DFT results

Crystal & Space group & System & Functional & Remark & Result & lab value \\
\hline
triclinic S & P$\bar{1}$ & at 0.5 GPa & PBEsol+D3 & doubtful & electron effective mass 1.02 m_e & - \\
monoclinic HfPd$_2$Se$_6$ & C2/m & -1% biaxial strain in the (010) plane & r2SCAN-L & - & density of states within about 0.2 eV of the Fermi level 0.107 states/eV per atom & - \\
CuAu-type NbIr & - & +2% uniaxial strain along [001] & AM05 & - & volume 16 Å³/atom & unstrained NbIr (P4/mmm): volume 15.65 Å³/atom (diffraction) \\
orthorhombic Ba$_4$Au$_2$BiP & Pmmm & - & DFT-r2SCAN & - & formation energy -1.0 eV/atom & - \\
cubic Cs$_3$SO$_4$Cl & P$\bar{4}$3m & - & r2SCAN+rVV10 & - & calculated smallest direct gap 4.402 eV & - \\
C16H16N2O4 & P-1 & - & HSE06+D3(BJ) & - & calculated band gap 4.7 eV & - \\
TaCu3Al2 & P63/mmc & - & SevenNet-0 (machine-learned potential) & - & lowest optical phonon at the zone centre (negative if imaginary) 14.11 cm⁻¹ & - \\
orthorhombic Co$_2$Ni$_3$Si$_{10}$ & Immm & +1.2% biaxial strain in the (001) plane & GFN1-xTB (tight binding) & - & energy relative to the unstrained cell 1.779 meV/atom; mean in-plane stress, positive in tension 1.657 GPa & - \\
36H-SiC & - & +3% uniaxial strain along [0001] & PET-OMAD-S (machine-learned potential) & - & energy relative to the unstrained cell 14.21 meV/atom; uniaxial stress, positive in tension 14.39 GPa & - \\
Cu2HgPbSe2Te2 & C2 & - & rMS-RPBEl & - & density of states within about 0.2 eV of the Fermi level 0.258 states/eV per atom & - \\
YScGaN3 & Imm2 & at 10 GPa & DFT-HSE06 & - & calculated band gap 2.0 eV & - \\
orthorhombic KPbBr$_3$ & Pnma & - & HSE06@PBE & - & calculated band gap 4.1 eV & - \\
tetragonal CaPdCuGa$_2$ & I$\bar{4}$m2 & at 2.5 GPa & SCAN & - & calculated band gap 0.0 eV & - \\
hexagonal Ta$_2$Nb$_2$TiN$_5$ & P$\bar{6}$m2 & - & PET-OMat-S (machine-learned potential) & - & lowest optical phonon at the zone centre (negative if imaginary) 78.99 cm⁻¹ & - \\
hexagonal ordered Hf$_{1.5}$Ti$_{0.5}$BiAs & P$\bar{6}$m2 & - & r2SCAN+SOC & - & density of states within about 0.4 eV of the Fermi level 0.345 states/eV per atom & - \\
HfAl2F8 & C2/m & -1% biaxial strain in the (010) plane & SevenNet-0 (machine-learned potential) & - & energy relative to the unstrained cell 1.187 meV/atom; mean in-plane stress, positive in tension -1.393 GPa & - \\
trigonal CaZn$_2$O$_3$ & P3m1 & at 3 GPa & DFT-PBEsol & doubtful & static dielectric constant 9 & - \\
orthorhombic BaPtAs$_2$ & Cmcm & - & AM05 & doubtful: it includes the strain energy of another functional's geometry & formation energy -0.9 eV/atom & - \\
rhombohedral ordered In$_{0.75}$Ga$_{0.25}$Te$_{0.25}$Se$_{0.75}$ & R3m & - & HSE06+D3 & - & lattice constant a 4.032 Å; lattice constant c 51.54 Å; density 5.345 g/cm³; mean distance to the nearest neighbour 2.651 Å; shortest distance from Se to its first shell of neighbours 2.548 Å; longest distance from Se to its first shell of neighbours 2.642 Å & - \\
orthorhombic MnCoNi$_6$ & Pmm2 & - & DFT-PBEsol & - & lattice constant a 4.009 Å; lattice constant b 4.934 Å; lattice constant c 4.289 Å; density 9.122 g/cm³; mean distance to the nearest neighbour 2.438 Å; shortest distance from Co to its first shell of neighbours 2.448 Å & - \\
monoclinic ordered Hf$_{0.5}$Ti$_{0.5}$S$_{0.5}$SeTe$_{0.5}$ & Pm & - & r2SCAN+D3(BJ) & - & lattice constant a 6.347 Å; lattice constant b 3.658 Å; lattice constant c 6.365 Å; density 6.113 g/cm³; β of the conventional cell 90.92 ° & - \\
orthorhombic Ni$_2$Cu$_3$ & Immm & +1% biaxial strain in the (100) plane & DFT-HSE06 & doubtful & volume 12 Å³/atom & - \\
hexagonal Ti$_4$SnC$_2$Se & P$\bar{6}$m2 & - & rev-vdW-DF2 & doubtful: it includes the strain energy of another functional's geometry & formation energy -1.0 eV/atom & - \\
monoclinic Rh$_6$Pt & C2/m & +0.8% uniaxial strain along [010] & DFT-HSE06 & - & calculated band gap 0.0 eV & - \\
Cd4ZnGaN2 & P-6m2 & - & PET-OMat-S (machine-learned potential) & - & volume 18 Å³/atom & - \\
monoclinic ordered LiSn$_{0.5}$Ge$_{0.5}$S$_2$ & Cm & - & DFT (LDA) & doubtful & hole mass (harmonic mean over directions) 0.499 m_e & - \\
tetragonal ordered Mg$_{0.125}$Zn$_{0.875}$Se & I$\bar{4}$2m & - & PET-OMat-S+D3(BJ) (machine-learned potential) & - & lowest optical phonon at the zone centre (negative if imaginary) 55.19 cm⁻¹ & - \\
trigonal CoAgSn$_2$ & P$\bar{3}$m1 & - & DFT-PBEsol & - & lowest optical phonon at the zone centre (negative if imaginary) 112.8 cm⁻¹ & - \\
monoclinic TaTi$_3$P$_4$ & C2 & at 12 GPa & DFT-r2SCAN & - & lattice constant a 4.590 Å; lattice constant b 11.09 Å; lattice constant c 4.588 Å; density 6.378 g/cm³; mean distance to the nearest neighbour 2.443 Å; shortest distance from P to its first shell of neighbours 2.438 Å & - \\
cubic LiMg$_2$La & Fm$\bar{3}$m & - & DFT-r2SCAN & - & calculated band gap 0.0 eV & - \\
tetragonal MgMnSe$_2$ & P$\bar{4}$m2 & +2% biaxial strain in the (001) plane & DFT-HSE06 & - & magnetic moment 1.2 μB/atom & - \\
trigonal ordered Al$_{0.25}$Ga$_{0.75}$As$_{0.25}$Sb$_{0.75}$ & P3m1 & +1% biaxial strain in the (0001) plane & PET-OMat-S (machine-learned potential) & - & energy relative to the unstrained cell 1.828 meV/atom; mean in-plane stress, positive in tension 1.024 GPa & - \\